First-principles data

magnesium germanium diarsenide (MgGeAs$_{2}$) (I-42d) / the study of doping limits (r2SCAN+rVV10, against HSE06's band edges) / p-type doping limit above the valence-band top 0.14 eV / n-type doping limit below the conduction-band bottom 0.17 eV
As1 Ni1 O4 Rb1 (R-3) / r2SCAN+U / shear modulus 27 GPa / Young's modulus 71 GPa
Sc4N (C2/c), (001) surface / r2SCAN meta-GGA / work function 3.21 eV
As1 Mg1 P1 Sn1 (I2$_{1}$2$_{1}$2$_{1}$), Sn$_\text{Mg}$ defect / the study of a defect (r2SCAN, against HSE06's band edges, with one trapped carrier's self-interaction removed) / defect's formation energy in mid-gap, under the growth that favours it 0.44 eV
Pd2TlPb3 (Fmm2) / RPBE (remark: +3.83 eV on another face) / adsorption energy of OOH by RPBE 3.63 eV
Sc6Ni16Ge7 (Fm-3m) / r2SCAN meta-GGA / formation energy -0.60 eV/atom
delafossite CuRhO2 (R-3m), (10-11) surface / r2SCAN meta-GGA / surface energy 1.70 J/m2
Ag2 Be1 O4 Si1 (Pca2$_{1}$) / r2SCAN meta-GGA / density 5.92 g/cm³ / energy above competing phases 26 meV/atom / cohesive energy 5.11 eV/atom
lithium ditungstate (Li$_{2}$W$_{2}$O$_{7}$) (P-1) / r2SCAN+rVV10 / shear modulus 29 GPa / Young's modulus 76 GPa
rhombohedral lanthanum orthoferrite / HSE06 hybrid DFT / volume 12.1 Å³/atom [expt.: LaFeO3 (Pnma): volume 12.10 Å³/atom (50 K, diffraction)]
H3 Ru1 Zr1 (Pm-3m), (211) surface / r2SCAN+rVV10 (remark: perhaps lowered by a distortion) / surface energy 0.33 J/m2
Ag1 Cu3 In4 Se8 (P1) / HSE06 with spin-orbit coupling where it matters, averaged at 300 K, over all directions / mean hole mass in HSE06 0.70 mₑ